Calculated properties

Sc₂FeRuIn₂ (space group Amm2, No. 38), +3.6% uniaxial strain along [100] by r2SCAN+rVV10 => volume 17.7 Å³/atom
ZrPtSe₃Te (space group P3m1, No. 156) by rVV10 => volume 25.5 Å³/atom
NiB (space group Cmcm) by r²SCAN => volume 7.9 Å³/atom [measured: volume 8.02 Å³/atom (diffraction)]
Mg₃InAlS₆ (space group R3m, No. 160) by PET-OMat-S+D3(BJ) (machine-learned potential) => volume 21.6 Å³/atom
ordered Mg₀.₅Zn₀.₅Y₂O₄ (space group F-43m, No. 216) by optPBE-vdW => volume 14.6 Å³/atom
ordered Mg₀.₂Zn₀.₈Se₀.₂Te₀.₈ (space group Imm2, No. 44) by LDA => volume 27.2 Å³/atom
CaIr₂SiP (space group I4mm, No. 107) by GGA-PBEsol => volume 15.9 Å³/atom
La₂YMg (space group Pmmm, No. 47) by r2SCAN+SOC => volume 33.3 Å³/atom